Simulation summary

Within GGA-PBEsol, B1 NY (-0.8% (110) biaxial strain) is found to have a volume of 14 Å³ per atom. Experiment gives unstrained NY (Fm-3m) a volume of 14.65 Å³/atom (diffraction). Within optB88-vdW, CoGe2IrSi2 (space group R-3m) (remark: doubtful: it includes the strain energy of another functional's geometry) is found to have a formation energy of -0.1 eV per atom.